Calculations on Zr2I3Br3 (No. 6) with DFT-HSE06 yield a calculated minimum direct band gap of 0.622 eV.

Calculations on ZnSe with PBE0 yield a calculated minimum direct band gap of 3.092 eV. When it is measured, the band gap is 2.58 eV (sphalerite, at Γ).

With DFT-PBEsol, we obtain for Ga2In2P3As (No. 160) a calculated minimum direct band gap of 0.171 eV.

Calculations on AlCuAsCl (No. 160) (-2.4% biaxial strain parallel to (0001)) with HSE03 yield a calculated minimum direct band gap of 1.870 eV.

With GW (G₀W₀@PBE), we obtain for HfZrS4 (P-3m1) (at 2 GPa) a calculated minimum direct band gap of 2.204 eV.

With GW (G₀W₀@PBE), we obtain for NbKO3 (No. 99) a calculated minimum direct band gap of 3.591 eV.

With DFT-PBEsol, we obtain for Ga6AlAs7 (R3m) (+3% uniaxial strain along [1-100]) a calculated minimum direct band gap of 0.303 eV.

Calculations on Zn5MgO6 (No. 146) with DFT-PBEsol yield a calculated minimum direct band gap of 1.089 eV.

Calculations on rutile MgF2 (+0.8% uniaxial deformation along [110]) with vdW-DF-C09 yield a calculated minimum direct band gap of 6.817 eV. Experimentally, unstrained MgF2 (P42/mnm) has a band gap of 12.0 eV.

With DFT-HSE06, we obtain for Sn3S2Se4 (No. 156) a calculated minimum direct band gap of 1.701 eV.

With HSE06@PBE, we obtain for Al5P4As (No. 82) (-2% biaxial strain parallel to (001)) a calculated minimum direct band gap of 2.428 eV.

Calculations on Sn2ZrSr3O9 (No. 65) (in the Ba3ZrSn2O9 lattice) with HSE06@PBE yield a calculated minimum direct band gap of 3.688 eV.

Calculations on BC2N (No. 17) (-1.6% biaxial strain parallel to (010)) with PBE0 yield a calculated minimum direct band gap of 4.125 eV.

Calculations on MoW3Se8 (No. 44) ((001) in-plane biaxial strain of +1%, no out-of-plane cell relaxation) with DFT (LDA) yield a calculated minimum direct band gap of 1.290 eV.

With DFT-r2SCAN, we obtain for InAu7O4 (C2/m) a calculated minimum direct band gap of 0.919 eV.

With PBE0@PBE, we obtain for a sheet of Al4TeSe2S (+2% uniaxial strain in its plane, at right angles to a shortest lattice vector) a calculated minimum direct band gap of 2.946 eV.

With HSE03, we obtain for AlSc2N3 (No. 146) (in the Ga2AlN3 lattice) a calculated minimum direct band gap of 4.238 eV.

With DFT-PBE, we obtain for AlSc2YN4 (No. 139) a calculated minimum direct band gap of 0.347 eV.

Calculations on Sn8S2Se3Te3 (Pmm2) with HSE06@PBE (remark: doubtful: the gap is so narrow that the bands may be crossed or inverted) yield a calculated minimum direct band gap of 0.389 eV.

With DFT-HSE06, we obtain for 2H-AlP ([11-20], [0001] shear strain component = +3.38%) a calculated minimum direct band gap of 3.214 eV. As measured, unstrained AlP (F-43m) has a smallest direct gap of 3.55 eV (300 K).

With PBEsol0, we obtain for AlInN2 (No. 156) a calculated minimum direct band gap of 2.544 eV. Measurements on Al0.5In0.5N (alloy, wurtzite, P63mc) find an optical gap of 2.56 eV (film, sputtered on sapphire, degenerate n-type 10^20-10^21 cm-3, Burstein-Moss shifted).

Calculations on SiO2 (No. 9) (+1% uniaxial deformation along [010]) with PBEsol+D3(BJ) yield a calculated minimum direct band gap of 5.795 eV. In experiments on unstrained SiO2 (P42/mnm), the optical gap is 8.75 eV (single crystal, 290 K, optical absorption threshold).

With HSE06@PBE, we obtain for Si2GeO6 (No. 5) a calculated minimum direct band gap of 6.667 eV.

With HSE06@PBE, we obtain for NaN3 (C2/m) (at 6 GPa) a calculated minimum direct band gap of 5.962 eV.